Simulation summary

formula  space group  system  theory  remark  result  expt.
Pb3HfNb2O9  Cmmm, orthorhombic  +2.4% equibiaxial strain in (001)  PBE  -  cell volume per atom 14.4 Å3/atom  -
TaNbO5  P2_1/m, monoclinic  -  PBEsol  -  calculated direct band gap 2.063 eV  -
AlSc4N5  I4/m, tetragonal  -  PBEsol  -  elastic stiffness constant C33 408.0 GPa; elastic stiffness constant C44 175.1 GPa; Poisson's ratio νH in the Hill approximation 0.203; longitudinal wave velocity of the polycrystalline aggregate 10.02 km s⁻¹; aggregate shear-wave velocity VS 6.119 km s⁻¹; Debye temperature derived from elastic moduli 913.3 K  -
fluorite-type LuH2  Fm-3m  -3% biaxial strain in the (001) plane, other dimensions held  PET-OMat-S (machine-learned potential)  without LO-TO splitting  top zone-centre optical mode 1264 cm⁻¹  unstrained LuH2 (Fm-3m): highest zone-centre phonon 1200 cm⁻¹ (powder, Raman spectroscopy)
K6NbAsSe8  R3, rhombohedral  -  PET-MAD-S 1.6 (machine-learned potential)  -  arithmetic mean of the Voigt and Reuss shear moduli 5.99 GPa; polycrystalline Young's modulus (Hill) 16.05 GPa; elastic stiffness constant C11 23.01 GPa; elastic stiffness constant C12 15.48 GPa; elastic stiffness constant C13 11.31 GPa; elastic stiffness constant C33 28.04 GPa  -
RbPb2O6I  Fm-3m, cubic  -  PBEsol  -  calculated direct band gap 1.986 eV  -
SrFeNO2  P4/mmm, tetragonal  -  PET-OMat-S (machine-learned potential)  -  arithmetic mean of the Voigt and Reuss shear moduli 56.91 GPa; polycrystalline Young's modulus (Hill) 144.2 GPa; elastic stiffness constant C11 183.1 GPa; elastic stiffness constant C12 73.44 GPa; elastic stiffness constant C13 52.94 GPa; elastic stiffness constant C33 201.2 GPa  -
FeNiBP  Pm, monoclinic  under an applied pressure of 6 GPa  PBEsol  -  a-axis length 4.071 Å; b-axis lattice constant 3.204 Å; lattice parameter c 5.660 Å; theoretical density 7.039 g/cm^3; mean NN distance 2.039 Å; shortest P–neighbor distance in the first coordination shell 1.964 Å  -
BaTiNi2Sb2  R3m, rhombohedral  +2% uniaxial deformation along [0001]  PBEsol  -  mean transverse normal strain -0.532 %  -
In2AlN2As  Imm2, orthorhombic  -  LDA  -  formation energy from the elements -0.42 eV/atom  -
Hg4SeTe3  P3m1, trigonal  -  Stillinger-Weber (force field)  without LO-TO splitting  top zone-centre optical mode 202 cm⁻¹  -
AuCuO4  Amm2, orthorhombic  under an applied pressure of 1 GPa  PBE+D3(BJ)  -  cell volume per atom 11.1 Å3/atom  -
Sr2FePtO6  P4/mmm  -  PBE  -  electronic DOS in a window of about ±0.2 eV centered on the Fermi energy 0.481 states/eV per atom; spin polarisation near the Fermi level -31.18 %; largest atomic spin magnetic moment 3.087 Bohr magnetons  -
L12 LuAl3  -  -  r2SCAN  doubtful  mean Fermi speed 8.217 10⁵ m/s  -
2H-SiC  P6_3mc, hexagonal  -  HSE06  -  calculated direct band gap 5.061 eV  SiC (cubic, F-43m): smallest direct gap 6.0 eV (300 K)
CoCu  Pm-3m  -  rev-vdW-DF2  doubtful: it includes the strain energy of another functional's geometry  energy relative to the C2/m phase 132.8 meV per atom  -